First-principles data

Task: estimate the DFT (PBEsol) result for ordered VSe0.5S0.5 in C2/m ([010] axis strained uniaxially by -2.25%).
Answer: unit-cell parameter a 13.57 Å, lattice constant b 3.139 Å, unit cell dimension c 5.725 Å, theoretical density 6.375 g/cm3, average nearest-neighbor distance 2.357 Å and distance from vanadium to the closest atom in its first coordination shell 2.284 Å

Task: estimate the DFT (PBEsol) result for GaAl2 in P-3m1.
Answer: unit-cell parameter a 2.870 Å, unit cell dimension c 14.09 Å, theoretical density 4.089 g/cm3, average nearest-neighbor distance 2.853 Å, distance from gallium to the closest atom in its first coordination shell 2.870 Å and longest Ga bond length in the first coordination shell 2.932 Å

Q: What does DFT (PBE) give for Cs5LiSe3 in P-62m (at 2 GPa)?
A: The unit-cell parameter a is 9.146 Å, the unit cell dimension c is 4.907 Å, the theoretical density is 4.244 g/cm3, the average nearest-neighbor distance is 3.051 Å and the avg. 1NN shell distance (Cs site) is 3.541 Å.

Task: estimate the DFT (PBEsol) result for ordered Mg0.6Zn0.4O in R-3m ([0001] axis strained uniaxially by -1.5%).
Answer: unit-cell parameter a 3.011 Å, unit cell dimension c 35.98 Å, theoretical density 5.003 g/cm3, average nearest-neighbor distance 2.103 Å, distance from magnesium to the closest atom in its first coordination shell 2.095 Å and longest Mg bond length in the first coordination shell 2.111 Å

Q: What does r2SCAN meta-GGA give for Al2Cu3Pd3 in R-3m (under an applied pressure of 4 GPa)?
A: The unit-cell parameter a is 4.145 Å, the unit cell dimension c is 21.06 Å, the theoretical density is 8.963 g/cm3, the average nearest-neighbor distance is 2.514 Å and the mean bond length between the Al site and its 14 nearest neighbours is 2.742 Å.

Task: estimate the r2SCAN meta-GGA result for marcasite-type RuSb2 ((001) biaxial strain, ε = -2%).
Answer: unit-cell parameter a 5.858 Å, lattice constant b 6.579 Å, unit cell dimension c 3.253 Å, theoretical density 9.129 g/cm3, average nearest-neighbor distance 2.594 Å and distance from ruthenium to the closest atom in its first coordination shell 2.594 Å
In the lab, RuSb2 (Pnnm) shows a = 5.951, b = 6.674, c = 3.179 Å (X-ray diffraction, on the paper's own axes). In the lab, unstrained RuSb2 (loellingite, Pnnm) shows a density of 9.063 g/cm³ (298 K).

Q: What does rev-vdW-DF2 give for Ge2SbAsTe5 in P3m1?
A: The unit-cell parameter a is 4.213 Å, the unit cell dimension c is 16.89 Å, the theoretical density is 6.268 g/cm3, the average nearest-neighbor distance is 2.957 Å, the distance from germanium to the closest atom in its first coordination shell is 2.962 Å and the longest Ge bond length in the first coordination shell is 3.011 Å.

Task: estimate the PBE+U result for Mn2TaNbO7 in Cmc21.
Answer: unit-cell parameter a 3.799 Å, lattice constant b 26.86 Å and unit cell dimension c 5.528 Å

Q: What does rev-vdW-DF2 give for FeS4Ta in P-6m2 (under an applied pressure of 0.5 GPa)?
A: The unit-cell parameter a is 3.241 Å, the unit cell dimension c is 11.56 Å, the theoretical density is 5.765 g/cm3, the average nearest-neighbor distance is 2.374 Å and the mean bond length between the Fe site and its 6 nearest neighbours is 2.289 Å.

Q: What does DFT (PBE) give for Ge4Ni3Pt in Pm ((001) biaxial strain, ε = +1.5%)?
A: The unit-cell parameter a is 5.549 Å, the lattice constant b is 3.614 Å, the unit cell dimension c is 5.869 Å, the theoretical density is 9.336 g/cm3, the average nearest-neighbor distance is 2.401 Å and the distance from germanium to the closest atom in its first coordination shell is 2.341 Å.

Q: What does DFT (PBEsol) give for CaO6PbTi2 in P4/mmm (under an applied pressure of 3 GPa)?
A: The unit-cell parameter a is 3.859 Å, the unit cell dimension c is 7.727 Å, the theoretical density is 6.336 g/cm3, the average nearest-neighbor distance is 2.077 Å, the distance from titanium to the closest atom in its first coordination shell is 1.893 Å and the longest Ti bond length in the first coordination shell is 1.970 Å.

Task: estimate the DFT (PBE) result for PrFe4Co2P6 in Cmcm.
Answer: unit-cell parameter a 7.173 Å, lattice constant b 18.49 Å and unit cell dimension c 5.010 Å